marcasite-type FeSe2 (space group Pnnm), +1% biaxial strain in the (010) plane
functional: PBE
remark: without LO-TO splitting
highest zone-center phonon: 298 cm-1

Al1 In2 N5 Sc2 (space group Cm)
functional: PBEsol
lowest optical phonon at the zone centre (negative if imaginary): 119.9 cm⁻¹
mean electronic relative permittivity: 8.587
long-wavelength refractive index (mean over directions): 2.930

Cu7 Mo6 (space group R-3m)
functional: MACE-MPA-0 (machine-learned potential)
elastic constant C44: 73.54 GPa
Poisson's ratio (Hill average): 0.358
longitudinal speed of sound in a polycrystal: 6.066 km/s
transverse speed of sound in a polycrystal: 2.855 km/s
elastic Debye temperature: 402.2 K

GaScN2 (space group P4/mmm)
functional: rev-vdW-DF2
formation energy: -1.10 eV/atom

Cu3 Sn1 (space group P6₃/mmc)
functional: r2SCAN
lattice constant a: 5.537 Å
density: 9.129 g/cm³
mean distance to the nearest neighbour: 2.610 Å
shortest distance from Sn to its first shell of neighbours: 2.724 Å
longest distance from Sn to its first shell of neighbours: 2.771 Å
expt.: Cu3 Sn1 (orthorhombic Cu3Ti type, Pmmn): density 8.9 g/cm³

ordered IrGe₀.₂₅Si₀.₇₅ (space group Pmc2₁)
functional: PBE
remark: doubtful: it includes the strain energy of another functional's geometry
formation energy: -0.56 eV/atom

Mg14SiBi (space group Amm2), -1.5% biaxial strain in the (001) plane
functional: PBE
density of states within about 0.4 eV of the Fermi level: 0.414 states/eV per atom
energy relative to the unstrained cell: 2.381 meV/atom
mean in-plane stress, positive in tension: -0.890 GPa

Hf1 Mo1 N2 (space group Pmmn), in the HfZrN₂ lattice
functional: PBE+rVV10L
calculated band gap: 0.00 eV

Cd2 Li1 Ru1 (space group Fm-3m)
functional: PET-OMAD-S (machine-learned potential)
lowest optical phonon at the zone centre (negative if imaginary): 136.0 cm⁻¹

ordered ZnSe₀.₅Te₀.₅ (space group Cm)
functional: HSE06
remark: doubtful: it includes the strain energy of another functional's geometry
energy relative to the P3m1 order: -5.185 meV/atom

hexagonal tungsten carbide (space group P-6m2)
functional: PBEsol
volume: 10.3 Å³/atom
expt.: volume 10.38 Å³/atom (300 K, diffraction)

Ba1 O6 Pb1 Ti2 (space group Pmm2), (001) plane strained biaxially by +1.5%
functional: PBEsol
remark: doubtful
electron effective mass: 0.68 m_e